Calculated properties

Calculations on rhombohedral Ba2BiNbO6 [No. 148] (+2% (0001) biaxial strain) with MS1 yield an average volume per atom of 16.2 Å³/atom.

With r2SCAN-L, we obtain for monoclinic Ag2Ga2TeSe3 [No. 5] an average volume per atom of 26.6 Å³/atom.

With HSE06+D3, we obtain for Te4As3PI4 [P3m1] an average volume per atom of 31.1 Å³/atom.

With BLYP, we obtain for tetragonal ZrCo2P2 [No. 139] an average volume per atom of 13.5 Å³/atom.

With r2SCAN, we obtain for hexagonal TiPdGe [No. 189] (ε_[11-20] = -1%, uniaxial) an average volume per atom of 15.5 Å³/atom. In the lab, unstrained TiPdGe (P-62m) shows a volume of 15.52 Å³/atom (293 K, diffraction).

With PBEsol, we obtain for orthorhombic SnS2 [No. 58] an average volume per atom of 24.2 Å³/atom.

With r2SCAN, we obtain for Sr6ZrO8 [Fm-3m] an average volume per atom of 17.4 Å³/atom.

With optB88-vdW, we obtain for rhombohedral Pb2SeTe [No. 166] (+1.5% (0001) biaxial strain) an average volume per atom of 34.3 Å³/atom.

Calculations on stannite Cu2HgGeTe4 [No. 121] with HSE06 yield an average volume per atom of 28.8 Å³/atom.

Calculations on rhombohedral MgHgIrCu3 [No. 160] with r2SCAN+rVV10 yield an average volume per atom of 14.6 Å³/atom.

Calculations on rhombohedral PdAu2Zn2 [No. 166] (pressure: 1.5 GPa) with PBEsol yield an average volume per atom of 15.0 Å³/atom.

Calculations on tetragonal Rb3K2AgO2Te [No. 115] with r2SCAN yield an average volume per atom of 32.5 Å³/atom.